TM run on palmierite-type Ba3V2O8, (0001) plane strained biaxially by -0.5% finished: volume = 15.6 Å³ per atom [experimental value: unstrained Ba3V2O8 (R-3m): volume = 15.79 Å³/atom (diffraction)]
DFT (LDA) run on InGaAlP3 (P3m1), (0001) plane strained biaxially by +1% finished: theoretical smallest direct gap = 0.908 eV
DFT-PBEsol run on RbZnAs (P63/mmc) finished: formation energy = -0.41 eV per atom
DFT-PBEsol run on α-Ti (P63/mmc) (remark: without LO-TO splitting) finished: highest zone-center phonon frequency = 193 cm⁻¹